First-principles data

With DFT-PBEsol, we obtain for Ti3TaAl2C2 in P3m1 (on the lattice of Ti3TaIn2C2) a computed band gap of 0.00 eV.
Calculations on α-AlAgO₂ with GW (G₀W₀@HSE06) yield a computed band gap of 3.27 eV. In the lab, AlAgO2 (R-3m) shows an optical gap of 3.6 eV (powder, diffuse reflectance).
Calculations on Cu₂HfLa in P4/mmm (fixed LaHfRh₂ cell) with DFT (LDA) yield a computed band gap of 0.00 eV.
With HISS, we obtain for Li₅H₄F in C2/m a computed band gap of 5.82 eV.